First-principles data

r²SCAN predicts that wurtzite AlN with Hf on 6.25% of the cation sites and compensating vacancies on 2.08% of the cation sites ((0001) film at +3% biaxial strain, one quasi-random Al44Hf3N48 cell) (remark: not checked against measurements) has a lattice constant a of 3.236 Å and a lattice constant c of 4.893 Å.
HSE gives B-doped wurtzite GaN with B on 16.7% of cation sites (fully relaxed, single Ga₄₀B₈N₄₈ SQS) (remark: not checked against measurements) a lattice constant a of 3.075 Å and a lattice constant c of 5.043 Å.
LDA gives polar orthorhombic (Pca21) Hf0.5Zr0.5O2 with In on 12.5% of the cation sites and Nb on 12.5% of the cation sites (stress-free, one quasi-random Hf12Zr12In4Nb4O64 cell) (remark: not checked against measurements) a lattice constant a of 5.200 Å, a lattice constant b of 4.984 Å and a lattice constant c of 5.016 Å.
r²SCAN+rVV10 gives calcium- and hafnium-codoped wurtzite AlN, with 8.33% and 8.33% of cation sites occupied, respectively (fully relaxed, single Al₄₀Ca₄Hf₄N₄₈ SQS) (remark: not checked against measurements) a lattice constant a of 3.203 Å and a lattice constant c of 5.043 Å.
r²SCAN+rVV10 predicts that the (112̄0)-plane 180° domain wall of wz-Al₀.₉₁₇Ga₀.₀₈₃N (a-plane (armchair) inversion domain boundary, one random occupation of 240 lattice sites) has a lattice constant a (of a single domain) of 3.109 Å and a lattice constant c (of a single domain) of 4.993 Å.
GGA-PBEsol predicts that zinc- and silicon-codoped wurtzite AlN, with 16.7% and 16.7% of cation sites occupied, respectively ((0001) epitaxial film, +3% biaxial strain, alloy modeled by one Al₃₂Zn₈Si₈N₄₈ SQS) (remark: not checked against measurements) has a lattice constant a of 3.198 Å and a lattice constant c of 4.914 Å.
r²SCAN+rVV10 gives In-doped wurtzite GaN with In on 33.3% of cation sites ((0001) epitaxial film, +2% biaxial strain, alloy modeled by one Ga₃₂In₁₆N₄₈ SQS) (remark: not checked against measurements) a lattice constant a of 3.361 Å and a lattice constant c of 5.283 Å.
r²SCAN gives Ru₂YSi₂ (I4/mmm) a lattice constant a of 4.1651 Å and a lattice constant c of 9.5392 Å. Experiment gives Ru2YSi2 (I4/mmm) a = 4.158, c = 9.546 Å (ThCr2Si2-type body-centered tetragonal, quoted experimental structure).
r²SCAN gives boron- and yttrium-codoped wurtzite AlN, with 8.33% and 8.33% of cation sites occupied, respectively (fully relaxed, single Al₄₀B₄Y₄N₄₈ SQS) (remark: not checked against measurements) a lattice constant a of 3.142 Å and a lattice constant c of 4.955 Å.
LDA gives zinc- and hafnium-codoped wurtzite Al₀.₆₇Sc₀.₃₃N, with 4.17% and 4.17% of cation sites occupied, respectively (fully relaxed, single Al₂₈Sc₁₆Hf₂Zn₂N₄₈ SQS) (remark: not checked against measurements) a lattice constant a of 3.277 Å and a lattice constant c of 4.909 Å.
r²SCAN gives Ga₂NiLu (Cmcm) (axes a < c < b) a lattice constant a of 4.061 Å, a lattice constant b of 9.789 Å and a lattice constant c of 6.532 Å.
r²SCAN predicts that layered hexagonal (held flat) AlN with Sc on 25% of the cation sites (clamped to the wurtzite phase's (0001) plane at -1% biaxial strain, one quasi-random Al36Sc12N48 cell) (remark: not checked against measurements) has a lattice constant a of 3.191 Å and a lattice constant c of 4.533 Å.
LDA gives rock salt AlN with Mg on 16.7% of the cation sites and V on 8.33% of the cation sites (stress-free, one quasi-random Al36Mg8V4N48 cell) (remark: not checked against measurements) a lattice constant a of 4.064 Å.
RPBE predicts that AuCu3-type Ga₃Sc has a lattice constant a of 4.1678 Å. Measurements on Ga3Sc (Pm-3m) find a = 4.092 Å (cubic AuCu3-type, powder X-ray diffraction).
r²SCAN gives 4H-Ag a lattice constant a of 2.9008 Å and a lattice constant c of 9.5038 Å. Experimentally, it has a = 2.886, c = 10 Å (diffraction).
LDA predicts that La-substituted Al₀.₆₇Sc₀.₃₃N in the rocksalt structure (La cation-site fraction 8.33%) (fully relaxed, single Al₂₈Sc₁₆La₄N₄₈ SQS) (remark: not checked against measurements) has a lattice constant a of 4.324 Å.
r²SCAN+rVV10 gives Pca2₁ HfO₂ ((011) film, -1% epitaxial strain) (remark: not checked against measurements) a lattice constant a of 5.179 Å, a lattice constant b of 5.020 Å and a lattice constant c of 5.037 Å.
GGA-PBEsol predicts that cubic Laves phase Al2Lu (Fd-3m) has a lattice constant a of 7.6715 Å. Measurements on it find a = 7.742 Å (powder XRD).
GGA-PBEsol gives gadolinium- and silicon-doped Pca2_1 Hf₀.₅Zr₀.₅O₂ with the two dopants on 12.5% and 6.25% of the cation sites respectively and 3.12% of the O sites vacant for charge compensation (fully relaxed, single Hf₁₃Zr₁₃Gd₄Si₂O₆₂ SQS) (remark: not checked against measurements; a more distorted form of the stress-free polar phase is lower) a lattice constant a of 5.240 Å, a lattice constant b of 5.080 Å and a lattice constant c of 5.105 Å.
LDA predicts that cubic zinc-blende GaN with 33.3% of the cations substituted by La (fully relaxed, single Ga₃₂La₁₆N₄₈ SQS) (remark: not checked against measurements) has a lattice constant a of 4.773 Å.
LDA predicts that GeO₂ anatase (unstressed I41/amd structure, a ≤ b in the ideal anatase setting) (remark: this method missed its lab check) has a lattice constant a of 3.686 Å, a lattice constant b of 3.686 Å, a lattice constant c of 9.035 Å and a volume per formula unit of 30.69 Å³.
HSE predicts that wurtzite Ga0.75Sc0.25N with La on 4.17% of the cation sites (stress-free, one quasi-random Ga34Sc12La2N48 cell) (remark: not checked against measurements) has a lattice constant a of 3.309 Å and a lattice constant c of 5.232 Å.
RPBE gives GaCu₂Sr (R3̄m) a lattice constant a (hexagonal axes) of 4.344 Å and a lattice constant c (hexagonal axes) of 16.317 Å.
r²SCAN predicts that LaRuSi3 (I4mm) has a lattice constant a of 4.262 Å and a lattice constant c of 9.977 Å. In the lab, it shows a = 4.263, c = 9.944 Å (BaNiSn3-type tetragonal, powder X-ray diffraction).